Simulation summary

* Mg₄Hg₃CdS₂Se₆ [Cm], uniaxial strain ε = -1% along [010]: PBEsol+D3(BJ) calculated band gap 0.52 eV
* Zn₆CdSe₇ [R3m]: hybrid DFT (HSE06) calculated band gap 1.92 eV
* CrInO₂ [C2/m]: PBEsol+DMFT calculated band gap 0.00 eV
* GaInB₂N₄ [P3m1]: hybrid DFT (HSE06) calculated band gap 1.91 eV
* Y2SSe2 [R3m]: rev-vdW-DF2 calculated band gap 1.90 eV
* Cu₂Mg₄S₅O [C2/m]: PBEsol+DMFT calculated band gap 0.00 eV
* Ag₃AsS₃Te [R3m]: hybrid DFT (HSE06) calculated band gap 1.79 eV
* Zn₄PbS₃Se₂ [R3m]: hybrid DFT (HSE06) calculated band gap 1.43 eV
* Sr₄As₂ClBr [P2/m], P2/m chemical order, 46% hetero-pairs: OFR2 calculated band gap 1.52 eV
* Ca2SnSe4 [Cmmm]: hybrid DFT (HSE06) calculated band gap 1.23 eV
* Mg3Y3RhAgZn [P-6]: DFT (LDA) calculated band gap 0.00 eV
* C24H16 [P21], at 4 GPa: non-SCC DFTB+LJ (tight binding) calculated band gap 1.52 eV; vs expt.: C24H16 (P21): optical gap 2.21 eV (film, UV-vis absorption onset)
* Cu₅Ag₂Al [C2/m]: DFT (PBEsol) calculated band gap 0.00 eV
* SiSe₂ [C2/c]: hybrid DFT (HSE06) calculated band gap 1.69 eV; vs expt.: SiSe2 (phase not stated): band gap 2.4 eV
* HfTi3O8 [C2/m]: DFT (r2SCAN) calculated band gap 2.34 eV
* Pd5S5O3 [Cm]: DFT (LDA) calculated band gap 0.00 eV